Formula  Symmetry  lab value  Method  V/N [Å³/atom]
Al3ZnTi2  P63/mmc, no. 194  -  r2SCAN  15
Bi2Sb4SeTe8  Cm, no. 8  -  HSE06+D3  32
wurtzite CdO  -  CdO (Fm-3m): volume = 12.95 Å³/atom (diffraction)  r2SCAN  16
Ge4SSe3  Cmc21  -  rev-vdW-DF2  23
Ga6PSb2As3  P1, no. 1  -  HSE06  24
Sb3As5Se12  Pm, no. 6  -  r2SCAN+D3(BJ)  26
MgZn3SSe3  Cm  -  PBEsol  22
PbSnRh  Ima2, no. 46  -  r2SCAN  21
V5TiS6  P-31m, no. 162  -  PBEsol  13
MgNi2As  Cmcm  -  r2SCAN  14
Al4Se3STe2  Cm, no. 8  -  PBEsol  27
Pd2BaGe  R-3m, no. 166  -  r2SCAN  24